Within PBEsol, LiMnIrO6 (P312) (remark: doubtful) is found to have a transverse speed of sound in a polycrystal of 2.490 km/s and an elastic Debye temperature of 375.6 K.
Within r2SCAN, La2Y3Pd2 (P-1) is found to have a density of states within about 0.4 eV of the Fermi level of 1.141 states/eV per atom.
A (100)-oriented film of La2Ru2Ga2C (with a thickness of about 13 Å, orientation given in the ordered crystal's own axes) was studied in PBEsol, where its density of states within about 0.2 eV of the Fermi level equals 0.636 states/eV per atom.
The point defect N_i⁰ in V2Pd (Fd-3m) (24-atom supercell) was studied in r2SCAN, where its density of states within about 0.4 eV of the Fermi level equals 0.864 states/eV per atom.
The point defect v_Pd⁰ in ZrPtPdIn (F-43m) (relative to the pure elements, supercell of 32 atoms) was studied in MACE-MPA-0 (machine-learned potential), where its formation energy equals 0.85 eV.
a (1 1 0)-oriented HgGeSb2 surface (I-42d) (9.0-Å-thick slab) was studied in GAM, where its electron affinity equals 4.36 eV.
Within BLYP+D3, a neutral O vacancy in Ba3SnO (Imma) (30-atom cell) is found to have a net spin moment of the cell of 0.000 μB and a largest spin moment on one atom of 0.000 μB.
InGeGaTe3 (P3m1) was studied in PBEsol, where its lowest optical phonon at the zone centre (negative if imaginary) equals 68.89 cm⁻¹.
The point defect Pb_In in HfPdIn (P31m) (1/9 substitution) was studied in LDA (remark: doubtful: it includes the strain energy of another functional's geometry), where its substitution energy equals 0.64 eV.
The point defect Cd_In in Zr6PdIn (Pm-3) (1/4 substitution) was studied in r2SCAN+SOC, where its density of states within about 0.4 eV of the Fermi level equals 1.040 states/eV per atom.
Within PBEsol, Cu2ZnSnS4 (I-42m) is found to have a bulk modulus of 80 GPa. When Cu2ZnSnS4 (ordered kesterite, I-4) is measured, the bulk modulus is 74 GPa (300 K, high-pressure powder XRD).
K2HgSeTe (P21/m) was studied in PBEsol, where its bulk modulus equals 15 GPa.